## beta-MoB (Cmcm)
r2SCAN+SOC results
volume: 10.3 Å³/atom
experiment: MoB (I41/amd): volume = 10.23 Å³/atom (diffraction)

## Cu3TaSe3Te (R3m, #160)
vdW-DF-C09 results
volume: 22.6 Å³/atom